First-principles data

1. Al2Ti5N3(10-11) surface (space group No. 166): DFT-r2SCAN surface energy 2.05 J/m2
2. Ac2GaN3 (space group Pnma): r2SCAN+rVV10 heat of formation -1.18 eV/atom
3. orthorhombic CaTiO3 (space group Pnma), neutral O vacancy: DFT-r2SCAN change in total cell magnetization due to one vacancy 0.00 μB
4. Ir2Zn2Sb (space group No. 54): DFT-r2SCAN magnetic moment per atom 0.00 Bohr magnetons per atom
5. La4Sc4PS10Cl(011) surface (space group No. 1): DFT-r2SCAN surface energy 0.70 J/m2
6. CuNbO3(110) surface (space group No. 12): DFT-r2SCAN non-dissociative H2 adsorption energy with the r2SCAN functional -0.07 eV
7. KLa6Hf10Se6S20 (space group No. 12): DFT-r2SCAN magnetic moment per atom 0.00 Bohr magnetons per atom
8. Pd4Be3Si (space group Im-3m): DFT-r2SCAN heat of formation -0.52 eV/atom
9. Cd(OH)Cl (cadmium hydroxychloride) (space group No. 186): r2SCAN+rVV10 cell volume per atom 14.7 A^3/atom [experiment: volume = 14.87 Å³/atom (diffraction)]
10. Ta3Co3GaSiAs(001) surface (space group No. 21), without spin polarization: DFT-r2SCAN (remark: may be polar) surface energy 2.93 J/m2
11. Cs2SrP2O6 (space group R-3m): DFT-r2SCAN elastic shear modulus 32 GPa, Young's modulus 82 GPa
12. BiIn16V15O64 (space group P1): DFT-r2SCAN volumetric mass density 5.86 g cm⁻³, decomposition energy (negative if stable) 60 meV/atom, atomisation energy per atom 5.21 eV/atom
13. SrRu2P2 (space group I4/mmm), (001) surface: DFT-r2SCAN vacuum work function 1.63 eV
14. Sr3Cd2As2S2 (space group No. 166): DFT-HSE06 calculated VBM–CBM gap 1.77 eV
15. Zr2Ge2As (space group Amm2): DFT-r2SCAN cell volume per atom 19.2 A^3/atom
16. TlSbSi2Se6 (space group No. 15): r2SCAN+rVV10 volumetric mass density 4.60 g cm⁻³, decomposition energy (negative if stable) 69 meV/atom, atomisation energy per atom 3.49 eV/atom
17. Zn8Be24PdTe31 (space group No. 160): DFT-r2SCAN heat of formation -0.44 eV/atom
18. La3BeAlO7 (space group P63): r2SCAN+U B_0 137 GPa
19. 2H-silicon carbide: DFT-r2SCAN (remark: no self-trapped carrier was found) self-trapped hole (STH) binding energy 0.00 eV
20. SrZnHf2O6 (space group No. 148): DFT-r2SCAN heat of formation -3.18 eV/atom
21. BiBS3 (space group R-3): HSE06+D3 calculated smallest valence-to-conduction band separation at the same k-point 1.67 eV, bandgap calculated with spin–orbit coupling (SOC) 1.13 eV, volumetric mass density 4.87 g cm⁻³, decomposition energy (negative if stable) 130 meV/atom
22. Ce2AsO2 (space group No. 164): DFT-r2SCAN volumetric mass density 6.79 g cm⁻³, decomposition energy (negative if stable) -6 meV/atom, atomisation energy per atom 6.27 eV/atom, density of states at the Fermi energy 1.08 per eV per atom
23. Lu2Y2C3 (space group No. 199): r2SCAN+rVV10 elastic shear modulus 37 GPa, Young's modulus 98 GPa
24. KS9 (space group No. 5): r2SCAN+rVV10 volumetric mass density 1.99 g cm⁻³, decomposition energy (negative if stable) 35 meV/atom, atomisation energy per atom 3.08 eV/atom
25. LaB2C (space group No. 55): DFT-r2SCAN heat of formation -0.47 eV/atom
26. ZrRh3Au2(0001) surface (space group No. 164), sites: 2: RPA, on RPBE's structures RPA adsorption energy of CO -0.16 eV
27. Cs2Ti9Pb5Bi6 (space group No. 166): r2SCAN+rVV10 (remark: the magnetic order is undecided) magnetic moment per atom 0.10 Bohr magnetons per atom
28. AlNb(P2O7)2 (space group No. 4): DFT-r2SCAN volumetric mass density 2.92 g cm⁻³, decomposition energy (negative if stable) 29 meV/atom, atomisation energy per atom 5.75 eV/atom
29. Mg3Nb6O11 (space group No. 164): DFT-r2SCAN elastic shear modulus 95 GPa, Young's modulus 246 GPa
30. Cu2Ta4O11 (space group C2/c): r2SCAN+U B_0 189 GPa
31. GaAsO4 (gallium arsenate) (space group No. 13): r2SCAN+rVV10 splitting between the lowest and next conduction bands at the conduction band minimum 1.97 eV, minimum VB1–VB2 splitting over states near the VBM 0.00 eV, smallest principal effective mass of holes 6.13 mₑ, highest hole effective mass in any crystal direction 15.38 mₑ, magnitude of the exchange splitting of the valence band edge 0.00 eV, energy separation between the highest and second-highest valence bands at the VBM k-point 0.05 eV
32. ScAl7O12(010) surface (space group No. 7): DFT-r2SCAN surface energy 2.98 J/m2